Simulation summary

compound; symmetry; system; functional; remark; result; experiment
ZrSn4O10; P-1, no. 2; (012) facet; r²SCAN; -; surface energy γ 1.43 J/m²; -
K3AsSe3; P213, no. 198; -; r2SCAN+rVV10; -; volume per atom 31.9 Å3/atom; -
Cd2MnTeO6; P21/c, no. 14; -; HSE; -; magnetization M 0.00 μB per atom; -
orthorhombic NdVO3; -; -; r2SCAN+U+rVV10; -; "mass density 6.85 g/cc; energy relative to competing phases -123 meV/atom"; density = 6.868 g/cm³ (perovskite, from unit-cell volume)
Zn8Ge8Sb15As; C2, no. 5; -; HSE; -; volume per atom 28.2 Å3/atom; -
BaGaN; P4/nmm, no. 129; -; r2SCAN+rVV10; -; "average surface energy γ_avg of the Wulff particle 0.51 J/m²; flatness of the equilibrium crystal habit 1; elongation ratio of the Wulff shape 1.08; formation energy E_f of 5 nm NPs -0.535 eV atom⁻¹"; -
Al8SbP7; F-43m; -; r²SCAN; -; magnetization M 0.00 μB per atom; -
Pb4(CO3)Br6·H2O; P21/m; -; HSE; -; calculated minimum vertical gap between the valence and conduction bands 3.98 eV; -
Pb2Pa2O7; Cmmm, no. 65; H interstitial (H_i); the study of a defect in HSE06 (with r2SCAN's lattice and size correction); -; "HSE06 donor ionization energy 0.50 eV; HSE06 defect acceptor level above the VBM 2.69 eV; deepest defect energy level above the VBM or below the CBM, whichever is closer (DFT-HSE06) 0.50 eV; E_f(H_i⁺, E_F = E_VBM) from HSE06 referenced to H2(g) -1.29 eV"; -
Mg2SeS; P3m1; -; NEVPT2; -; "Co²⁺ ⁴A_2 → ⁴T_1(F) transition energy 0.76 eV; d–d excitation energy to the ⁴T_1(P) state of Co(II) 2.32 eV"; -
TiMo3As4; Pm; -; r2SCAN+rVV10; -; bulk modulus B 164 GPa; -
W2C; P-31m, no. 162; -; GGA-PBEsol; -; heat of formation -0.07 eV atom⁻¹; W2C (P-3m1): formation enthalpy = -26.4 kJ/mol (298 K)
Sr6N3Cl2F; P-3m1, no. 164; -; G0W0 from r2SCAN (with r2SCAN's spin-orbit coupling added); -; "calculated G0W0+SOC direct band gap 3.28 eV; calculated energy of the minimum direct gap above E_g in G₀W₀ with SO coupling 0.12 eV"; -
CdZn2O3; Cc, no. 9; (010) facet; r²SCAN; -; ionisation energy 5.68 eV; -
Y3ZrN4; Cmmm, no. 65; neutral vacant N site (Va_N), N-rich limit; r²SCAN; -; defect formation enthalpy ΔH_f 4.25 eV; -
BaAl2O4; Pnma, no. 62; -; r²SCAN; -; magnetization M 0.00 μB per atom; -
beta-TaON; P21/c, no. 14; -; HSE; -; volume per atom 10.6 Å3/atom; volume = 10.76 Å³/atom (diffraction)
KPt6TlB2; P6/mmm, no. 191; -; r2SCAN+rVV10; -; magnetization M 0.00 μB per atom; -
orthorhombic Co2Si; -; (013) facet; r²SCAN; -; workfunction 4.83 eV; -
Zr2CoP; P21/m; -; r²SCAN; -; magnetization M 0.00 μB per atom; -
Rh6AgIn5; Cmmm, no. 65; -; r²SCAN; -; bulk modulus B 170 GPa; -
Sc5O7; C2/m, no. 12; -; r²SCAN; -; magnetization M 0.00 μB per atom; -
Hf2NiGa3; Cm; -; r²SCAN; -; heat of formation -0.57 eV atom⁻¹; -
MnRh3; Pm-3m; -; r2SCAN+rVV10; -; volume per atom 13.6 Å3/atom; -
YScO3; Ibca, no. 73; F interstitial (F_i); r2SCAN, against HSE06's band edges; -; "donor CTL below the CB minimum 4.26 eV; energy separation between the deepest defect level and the nearest band edge 1.35 eV; acceptor level above the VBM 1.35 eV"; -
Cu3SiO4; Cccm, no. 66; (110) facet; r2SCAN+U+rVV10; may be polar; surface energy γ 0.93 J/m²; -
anti-ThCr2Si2-type Ce2BiO2; -; -; r2SCAN+rVV10; -; magnetization M 0.00 μB per atom; -
La2Ni4ZnGe3; P-4m2; -; r²SCAN; -; average vacancy-set energy 1.44 eV; -
Ca2Au3Ga5; Ibam, no. 72; -; r²SCAN; -; bulk modulus B 81 GPa; -
Hf4NbC5; R-3m, no. 166; dilute N dopant; r²SCAN; -; "solution energy of N on the C site -2.48 eV; heat of solution of nitrogen on the carbon sublattice at the solubility limit -0.23 eV; ΔV per N-for-C substitution -1.7 Å³"; -
Zr10C9; C2/c; -; r²SCAN; -; heat of formation -0.99 eV atom⁻¹; -
Sc3As2Se; P-3m1, no. 164; (01-13) facet; r2SCAN+rVV10; -; surface energy γ 0.99 J/m²; -